| Formula | Space group | Case | measured | Theory | Result |
|---|---|---|---|---|---|
| PbSnSSe | No. 25 | applied [100]–[010] shear of +2.4% | - | PET-OMat-S (machine-learned potential) | strain-induced change in total energy 0.648 meV per atom; shear stress component 0.311 GPa |
| AgNiPdSn | No. 38 | - | - | vdW-DF-cx | calculated energy gap 0.00 eV |
| ordered MgSn0.5Si0.5N2 | No. 7 | - | - | MACE-MPA-0 (machine-learned potential) | isotropic shear modulus μ (Hill approximation) 70.63 GPa; Hill Young's modulus EH 181.1 GPa; ν_VRH 0.282; polycrystalline longitudinal elastic wave velocity vl 7.506 km s⁻¹; vt (polycrystal) 4.134 km s⁻¹; Debye temperature (elastic) 589.0 K |
| PtNi3Si4 | No. 6 | applied [100]–[010] shear of +3.38% | - | DFT-LDA | calculated energy gap 0.00 eV |
| HfFeCo3Ni3 | No. 99 | - | - | PET-OMat-S (machine-learned potential) | elastic tensor component C44 114.4 GPa; ν_VRH 0.302; polycrystalline longitudinal elastic wave velocity vl 5.226 km s⁻¹; vt (polycrystal) 2.784 km s⁻¹; Debye temperature (elastic) 405.1 K |
| WN2 | P63/mmc | - | - | r2SCAN meta-GGA | calculated min. direct gap 1.824 eV |
| Mg2PBr | No. 160 | in the unit cell of Mg2PI | - | PBE+D3(BJ) | K0 12 GPa |
| NaMnAs | P4/nmm | - | ordered moment = 4 μB (tetragonal Cu2Sb-type, powder, for Mn, neutron diffraction) | DFT (PBEsol) | isotropic shear modulus μ (Hill approximation) 28.98 GPa; Hill Young's modulus EH 70.55 GPa; maximum spin magnetic moment on a single atom 3.321 Bohr magnetons; ν_VRH 0.217; polycrystalline longitudinal elastic wave velocity vl 4.245 km s⁻¹ |
| Mo2Ru2CN3 | P3m1 | at 8 GPa | - | PET-OMAD-S (machine-learned potential) | volume 9.8 Å³ per atom |
| WSSe | No. 160 | - | - | vdW-DF-C09 | volume 18.7 Å³ per atom |
| ordered SrHf0.5Zr0.5O3 | No. 225 | - | - | r2SCAN meta-GGA | me* 0.50 m₀ |
| Gd3NCl6 | No. 2 | - | - | PBE+U | formation enthalpy -2.58 eV/atom |
| ordered AlP0.5As0.5 | No. 160 | +1.5% equibiaxial strain in (0001), other strain components zero | - | DFT (PBE) | strain-induced change in total energy 5.485 meV per atom; avg. in-plane stress (+ = tension) 2.614 GPa |
| CoCu | No. 59 | - | - | PET-OMat-S (machine-learned potential) | volume 11.3 Å³ per atom |
| rock-salt SnSe | Fm-3m | -0.75% biaxial strain in the (001) plane | unstrained SnSe (Pnma): density = 6.179 g/cm³ (273 K) | rev-vdW-DF2 | mass density 6.085 g/cc; mean nearest-neighbor separation 2.990 Å; distance from tin to the closest atom in its first coordination shell 2.990 Å; longest Sn bond length in the first coordination shell 3.016 Å; strain perpendicular to the (001) plane 0.111 % |
| Tl3AsSe3 | No. 160 | - | band gap = 1.3 eV | WC | calculated min. direct gap 0.247 eV |